## tetragonal silver thiophosphate [I$\bar{4}$2m], -1% biaxial strain in the (001) plane
PBEsol results
calculated minimum direct band gap: 1.217 eV
observed: unstrained Ag3PS4 (Pmn21): optical gap = 2.43 eV (at room temperature, by diffuse reflectance)

## Zr2N2O [I4/mmm]
SCAN+rVV10 results
cell volume per atom: 17.7 Å^3/atom

## tetragonal MnCdSi [P4/nmm]
PBEsol results
remark: not the ground state
cell volume per atom: 15.2 Å^3/atom

## monoclinic AsSeCl [P2$_1$/m]
HSE06+BSE results
median energy of optical transitions: 3.766 eV

## orthorhombic Ni$_5$PdFe$_2$ [Pbam]
PBEsol results
longest Fe bond length in the first coordination shell: 2.611 Å

## trigonal triuranium octaoxide [P$\bar{3}$1m]
HSE06 results
largest atomic spin magnetic moment: 0.908 Bohr magnetons

## tetragonal Pb$_5$AuSc [P4/mmm]
r2SCAN results
cell volume per atom: 28.2 Å^3/atom

## cubic InTi$_3$N [Pm$\bar{3}$m], -1.6% uniaxial strain along [001]
r2SCAN results
density ρ: 6.145 g cm⁻³
nearest-neighbor distance averaged over all atoms: 2.260 Å
shortest In–X distance (X in the first shell): 2.951 Å
longest In bond length in the first coordination shell: 2.989 Å
average lateral strain: 0.931 %
observed: unstrained InTi3N (cubic, Pm-3m): density = 6.15 g/cm³ (X-ray density)

## K3TaSeTe3 [R3m], -0.5% uniaxial strain along [0001]
r2SCAN results
m$_e$*: 1.00 m_e

## Sr2YBiO2Te3 [Cm]
HSE06 results
calculated E$_{gap}$: 2.44 eV

## NiZn2O4 [Imma]
r2SCAN results
remark: doubtful: the average over energy may be far from the value at the Fermi level itself, and can even change the other way
near-Fermi-level density of states (DOS, window half-width ≈ 0.4 eV): 0.336 states/eV per atom

## Ti5Co [Cmmm]
r2SCAN results
remark: without LO-TO splitting
highest-frequency Γ mode without LO–TO splitting: 274 cm-1

## Hf2FeIr2NiAl2 [P-4m2]
LDA results
net magnetic moment μ: 0.00 μB/atom

## monoclinic B$_2$S$_2$O$_9$ [C2], at 1.5 GPa
MS1 results
calculated E$_{gap}$: 8.12 eV

## triclinic Al$_4$Na$_4$As$_3$P [P1]
PBEsol results
formation energy from the elements: -0.42 eV per atom

## orthorhombic AlCuIr [Imma], on the lattice of CoCuAl
PBEsol results
nearest-neighbor distance averaged over all atoms: 2.459 Å
average of the 6 shortest interatomic distances from the Ir site: 2.357 Å